Simulation summary

1. CuSnBi (#216): DFT (PBEsol) atomic volume 24 Å³/atom
2. MgAs2 (Pna21): r2SCAN meta-GGA ΔEf -0.4 eV atom⁻¹
3. ScIr2Ga (Fm-3m): DFT-LDA atomic volume 15 Å³/atom
4. Cd5SSe3Te (#160), at 4 GPa: GW (G0W0@r2SCAN) computed minimum direct band gap 1.043 eV
5. LuAlCO (#166): rSCAN (remark: doubtful: it includes the strain energy of another functional's geometry) ΔEf -1.9 eV atom⁻¹
6. Pt3Ni2Cd (#123): r2SCAN meta-GGA (remark: doubtful) bulk elastic modulus 203 GPa
7. burnt lime (CaO): DFT-LDA atomic volume 13 Å³/atom [measured: volume 13.97 Å³/atom (293 K, diffraction)]
8. Na4Be4AsP3 (#44): HSE06 hybrid DFT computed minimum direct band gap 1.970 eV
9. W3Zn2CdIn6 (#69), on the lattice of W3Zn2CdAl6: HSE06 hybrid DFT computed band-gap energy 0.0 eV
10. NiAl2 (#140): MS1 mean density of states in a window of roughly ±0.2 eV centred on EF 0.387 states/eV per atom
11. Ag3TaSe2Te2 (#35): HSE06 hybrid DFT CBM effective mass 0.98 mₑ
12. V3Zn6Al2Ga (#12), at 6 GPa: BEEF-vdW mean density of states in a window of roughly ±0.4 eV centred on EF 0.395 states/eV per atom